NpO2F2, sheet by BEEF-vdW => formation energy -3.05 eV per atom
TaCoMo in Imma, orthorhombic, m/n superlattice, m = 1, n = 1 by DFT-r2SCAN => formation energy 0.04 eV per atom
Ag4Si2TeSSe4 in Cm, 1 + 1 superlattice by DFT (LDA) => formation energy -0.19 eV per atom
Zr4MnFeZn2 in P4/mmm, 1 + 1 superlattice by MS1 => formation energy -0.28 eV per atom
Sr2MnZnO2SeS in P3m1, trigonal, m/n superlattice, m = 2, n = 2 by DFT-r2SCAN => formation energy -2.08 eV per atom
Mg2ScN in R-3m, rhombohedral by DFT-PBEsol => formation energy -0.33 eV per atom
ZrRhPdAg in Pmmm by SOGGA => formation energy -0.58 eV per atom
SrYO2Br in I4mm, tetragonal by MACE-MPA-0 (machine-learned potential) => formation energy -2.98 eV per atom
Fe3Al in Pm-3n by DFT-r2SCAN => formation energy -0.11 eV per atom; vs measured: Fe3Al (Fm-3m): formation enthalpy -78 kJ/mol (assessed experimental data)
Co2NiPdSi4 in P1, triclinic, m/n superlattice, m = 2, n = 2 by DFT-r2SCAN => formation energy -0.38 eV per atom
Nb4Te4SeS in Cm, monoclinic, m/n superlattice, m = 1, n = 1 by GAM (remark: doubtful: it includes the strain energy of another functional's geometry) => formation energy -0.20 eV per atom
ordered Ta0.5Nb0.5Co2 in F-43m, cubic, m/n superlattice, m = 1, n = 1 by TM => formation energy -0.18 eV per atom
BaAlSnH in P3m1 by RPA@r²SCAN => formation energy -0.62 eV per atom
tetragonal zircon BiVO4 in I41/amd by DFT-HSE06 => formation energy -2.02 eV per atom
CaLaTeSe in P4/mmm, tetragonal, m/n superlattice, m = 3, n = 3 by PET-OMAD-S (machine-learned potential) => formation energy -1.70 eV per atom
PdPt2NiSi2 in P3m1, trigonal by DFT-PBEsol => formation energy -0.64 eV per atom
HfVSe4 in P-3m1, trigonal by DFT-PBEsol (remark: doubtful: it includes the strain energy of another functional's geometry) => formation energy -0.95 eV per atom
Sc2GeS in R-3m, rhombohedral by RPA@r²SCAN (remark: doubtful: it includes the strain energy of another functional's geometry) => formation energy -1.47 eV per atom
Ta4ReWCr2 in Pmm2, orthorhombic by DFT-PBEsol => formation energy -0.13 eV per atom
K2Au4AsP in I-4, 1 + 1 superlattice by DFT-PBEsol => formation energy -0.27 eV per atom
SrZnIn2Sn in I4mm by DFT-PBEsol => formation energy -0.34 eV per atom
YSc2Pd3 in P4/mmm, tetragonal by DFT-PBEsol => formation energy -0.88 eV per atom
CuIrAl10 in Pmmm, 1 + 1 superlattice by DFT-HSE06 (remark: doubtful: it includes the strain energy of another functional's geometry) => formation energy -0.22 eV per atom
HfTaS2Se2 in Cm, monoclinic by DFT-HSE06 (remark: doubtful: it includes the strain energy of another functional's geometry) => formation energy -1.28 eV per atom